Computed values

As measured, GaAl3N4 (alloy, P63mc) has a band gap of 5.2 eV (film, doped, 295 K, photoluminescence).
Task: estimate the HSE06@PBE result for GaAl3N4 [Pm] (-2% biaxial strain in the (010) plane).
Answer: calculated bandgap 5.05 eV

Q: What does r²SCAN give for OsFeNi6 [C2/m] (+3% biaxial strain in the (001) plane)?
A: The magnetic moment is 1.01 μB/atom.

Measurements on MoSSe (P3m1) find a band gap of 1.96 eV (film, 1 layer, 13 K, scanning tunnelling spectroscopy).
Q: What does PBE0@PBE give for 3R-MoSSe?
A: The calculated bandgap is 1.78 eV.

Task: estimate the MS2 result for NbTaO5 [No. 31].
Answer: calculated lowest direct bandgap 3.064 eV